DFT results

Q: What does PBE+D3(BJ) give for a neutral Va_Te center (site 3 of 5) in monoclinic BiSb₃SeTe₅ (Cm) (30 atoms per supercell, pure elements as reference)?
A: The defect formation energy is 1.40 eV.

Q: What does GGA-PBEsol give for NiFe (R-3m)?
A: The net magnetic moment μ is 1.55 μB/atom.
Experimentally, NiFe (alloy, Fm-3m) has a saturation moment per atom of 1.64 μB (magnetic induction).

Q: What does r²SCAN give for rhombohedral Ge₅Si₃ (R3m)?
A: The lattice parameter a is 3.942 Å and the lattice parameter c is 38.61 Å.

Q: What does GGA-PBE give for monoclinic B₂NAs (C2/m)?
A: The lattice parameter a is 13.13 Å, the lattice constant b is 2.648 Å, the lattice parameter c is 5.372 Å, the D_calc is 4.053 g/cm³, the mean nearest-neighbour (NN) spacing is 1.637 Å and the β (conventional cell) is 104.0 °.

Task: estimate the RPBE result for a rhombohedral Cd₂Hg₂SeTe₃(112̄0) slab (R3m) (11.6-Å-thick slab) (remark: doubtful: it includes the strain energy of another functional's geometry).
Answer: surface energy 0.07 J m⁻²

Task: estimate the DFT-LDA result for a trigonal InAlAsSb(112̄0) slab (P3m1) (4.3-Å-thick slab) (remark: doubtful: it includes the strain energy of another functional's geometry).
Answer: surface energy 0.54 J m⁻²

Q: What does GGA-PBE give for a neutral Va_Sn center in a sheet of SnBiSbTe₄ (28 atoms per supercell, pure elements as reference)?
A: The defect formation energy is 1.48 eV.

Task: estimate the GGA-PBEsol result for a rhombohedral NbSiC₂(112̄0) slab (R3m) (9.6-Å-thick slab).
Answer: N(EF) 0.291 states/eV per atom

Task: estimate the DFT-LDA result for a neutral Ga vacancy in SrGa2H2 (P-3m1) (40-atom cell, from the pure elements) (remark: doubtful: it includes the strain energy of another functional's geometry).
Answer: defect formation energy 2.23 eV

Q: What does GGA-PBEsol give for a neutral Ti-on-Al antisite in Ti2AlC MAX phase (P63/mmc) (32-atom cell)?
A: The average nearest-neighbor outward relaxation at the defect site is 0.003 Å and the maximum host-atom displacement is 0.033 Å.

Task: estimate the PBE0@PBE result for a Sb_Si center in orthorhombic disilicon dinitride oxide (Si₂N₂O) (Cmc2₁) (1 out of 12) (remark: doubtful).
Answer: calculated largest energy gap near the Fermi level 2.330 eV

Task: estimate the GGA-PBEsol result for a Mn_Fe center in tetragonal LaFeSi (P4/nmm) (1 out of 8).
Answer: substitution energy E_sub 0.48 eV